YCo<sub>2</sub>B<sub>2</sub> (No. 139) was studied in PBEsol, where its elastic modulus C<sub>33</sub> equals 200.8 GPa, its elastic modulus C<sub>44</sub> equals 111.1 GPa, its Hill-averaged Poisson ratio equals 0.198, its polycrystalline longitudinal sound velocity equals 6.800 km/s, its transverse sound velocity v<sub>t</sub> of the polycrystalline aggregate equals 4.172 km/s and its θ<sub>D</sub> from elastic constants equals 608.7 K.
HfAl<sub>2</sub> (No. 139) was studied in PBEsol, where its resistivity–mean free path product in the basal plane equals 11.36 10⁻¹⁶ Ω m² and its ρ × λ parallel to the c axis equals 17.61 10⁻¹⁶ Ω m².
Ca<sub>2</sub>ZnN<sub>2</sub> (No. 139) was studied in HSE06@PBE, where its calculated energy band gap equals 1.81 eV. Experiment gives it a band gap of 1.6 eV (crystalline Ca2ZnN2, powder).
orthorhombic dicalcium silicide was studied in LDA, where its volume per atom equals 25.4 Å3/atom.